Simulation summary

PBE run on ordered Ge0.375Sn0.25Si0.375 in Cm, monoclinic finished: V/N = 26.7 Å^3/atom
CHGNet 0.3.0 (machine-learned potential) run on LiMgVO4 in Cmcm finished: V/N = 11.2 Å^3/atom; vs lab value: volume = 10.80 Å³/atom (293 K, diffraction)
PET-OMat-S (machine-learned potential) run on CoAl3 in Pm-3m finished: V/N = 13.6 Å^3/atom
PBEsol run on NiCo2FeB2 in Cm, monoclinic finished: V/N = 8.5 Å^3/atom